Simulation summary

Experimentally, SrSiO3 (C2/c) has a formation enthalpy of -1633.9 kJ/mol (298 K). With r2SCAN meta-GGA, we obtain for cubic perovskite strontium metasilicate a formation energy of -3.03 eV/atom.
Calculations on NbIr$_2$ [P6/mmm, hexagonal] with HSE06 hybrid DFT (remark: without LO-TO splitting) yield a highest zone-center phonon frequency of 224 cm-1.
In experiments on unstrained S (epsilon rhombohedral (S6 rings), R-3), the density is 2.14 g/cm³. With HSE06+D3, we obtain for cyclohexasulfur (sulfur) (under biaxial strain of -0.75% in the (11-20) plane) a density of 2.071 g/cm³, a mean distance to the nearest neighbour of 2.044 Å, a shortest distance from S to its first shell of neighbours of 2.044 Å and a longest distance from S to its first shell of neighbours of 2.044 Å.
Calculations on YAlO$_2$S [P4mm, tetragonal] (under biaxial strain of -3.6% in the (001) plane, other dimensions fixed) with TASK yield a theoretical band gap of 5.10 eV.
With SG4, we obtain for Ta$_5$Al$_2$C$_3$ [R-3m, rhombohedral] (remark: doubtful: it includes the strain energy of another functional's geometry) a formation energy of -0.62 eV/atom.
Experimentally, unstrained Cu2ZnGeS4 (I-4) has a = 5.342, c = 10.51 Å (X-ray diffraction). Experimentally, unstrained Cu2ZnGeS4 (orthorhombic wurtz-stannite, Pmn21) has a density of 4.35 g/cm³ (calculated from X-ray cell). Calculations on kesterite-type copper zinc germanium sulfide (-2% uniaxial strain parallel to [110]) with r2SCAN meta-GGA yield a lattice constant c of 10.65 Å, a density of 4.446 g/cm³, a mean distance to the nearest neighbour of 2.266 Å, a shortest distance from Cu to its first shell of neighbours of 2.276 Å, a longest distance from Cu to its first shell of neighbours of 2.298 Å and a mean transverse strain of 0.592 %.
Calculations on Na4KI5 [R-3m] with mBJ yield a hole mass (harmonic mean over directions) of 2.005 m_e.
With DFT-LDA, we obtain for Ge$_5$Se$_5$S [Cm, monoclinic] a density of states within about 0.4 eV of the Fermi level of 0.408 states/eV per atom.